Lattice constant c: theory against experiment

LiBeAs (P4/nmm): calculated: DFT (PBE) 6.214 Å; r2SCAN meta-GGA 6.182 Å; DFT-LDA 6.069 Å; DFT (PBEsol) 6.155 Å | lab: 6.219 Å (ZrSiS type, single crystal, X-ray diffraction)
2H-CdI2: calculated: rVV10 6.804 Å; PBE+D3(BJ) 6.816 Å; r²SCAN+rVV10 6.9 Å | lab: 6.84 Å (CdI2 type)
GdIr4B4 (P42/n): calculated: PBE+U 3.989 Å | lab: 3.979 Å (NdCo4B4 type, X-ray diffraction)
SiC (R3m): calculated: rev-vdW-DF2 38.41 Å | lab: 37.801 Å (15R)
K3CO3F (R-3c): calculated: DFT (PBE) 16.41 Å | lab: 16.392 Å
Ba2MgN6C6O6 (R-3): calculated: HSE06 hybrid DFT 17.22 Å | lab: 16.976 Å (153 K, diffraction)
EuCuOSe (P4/nmm): calculated: DFT (PBEsol) 8.72 Å | lab: 8.716 Å
CeCuOS (P4/nmm): calculated: DFT (PBEsol) 8.327 Å | lab: 8.348 Å (diffraction)
CaNiN (P42/mmc): calculated: r2SCAN meta-GGA 7.05 Å; DFT (PBEsol) 6.952 Å | lab: 7.01 Å (powder X-ray diffraction)
La3Ga4Cl (I4/mcm): calculated: r2SCAN meta-GGA 11.43 Å | lab: 11.363 Å (293 K, diffraction)
H4CuBO4Cl (P4/n): calculated: r2SCAN meta-GGA 5.666 Å | lab: 5.587 Å (diffraction); 5.61 Å (bandylite, single crystal, Weissenberg X-ray diffraction); 5.55 Å (bandylite)
lithium niobate-type TiFeO3: calculated: r2SCAN meta-GGA 13.69 Å; DFT (PBEsol) 13.79 Å; DFT (PBE) 13.81 Å | lab: 13.747 Å (LiNbO3-type, hexagonal setting, synchrotron powder XRD); 13.76 Å (LiNbO3-type, powder, hexagonal setting, diffraction refinement); 13.733 Å (LiNbO3-type, natural grains in shocked meteorite, electron diffraction)